DFT results

## TlInF₂ [Amm2]
GGA-PBEsol results
volume: 20.7 Å3/atom

## InRuNi2C [P4/mmm]
MACE-MPA-0 (machine-learned potential) results
remark: without LO-TO splitting
top zone-centre optical mode: 390 cm⁻¹

## BaLaFeTaO₆ [I4̄]
r²SCAN results
volume: 13.2 Å3/atom

## WRu₂Al₈ [C2/m]
PET-MAD-S 1.6 (machine-learned potential) results
VRH shear modulus G: 75.46 GPa
modulus of elasticity (Hill average): 192.7 GPa
νH: 0.277
polycrystalline longitudinal sound velocity: 6.227 km/s
speed of sound (shear waves, polycrystal): 3.458 km/s
θD from the mean sound velocity: 471.4 K

## Ca₂HgO₃ [Immm]
GGA-PBEsol results
low-frequency dielectric constant: 22.0

## CrMo₂O₈ [P3̄m1]
TASK results
magnetic moment: 0.18 Bohr magnetons per atom

## AgIn [P4mm], started as Cmm2
PET-OMAD-S (machine-learned potential) results
volume: 20.1 Å3/atom

## V₂Sn₃Se₁₀ [P3̄m1], at 8 GPa
LDA results
density of states N(E) averaged over approximately EF ± 0.4 eV: 0.436 states/eV per atom
near-EF spin polarization: 48.45 %
maximum spin magnetic moment on a single atom: 1.120 μB

## Cd₄SnSe₂Te₃ [Imm2]
PET-OMAD-S (machine-learned potential) results
incompressibility: 56 GPa

## Mn₂FeNi₃ [P4/mmm]
GGA-PBEsol results
magnetic moment: 1.08 Bohr magnetons per atom

## phosphorus (P) [R3̄m], started as R-3m
vdW-DF3-opt2 results
volume: 18.0 Å3/atom
experimental value: P (Cmce): volume 19.03 Å³/atom (293 K, diffraction)

## InAl₃P₃N [Pmm2]
GGA-PBEsol results
ΔEf: -0.50 eV atom⁻¹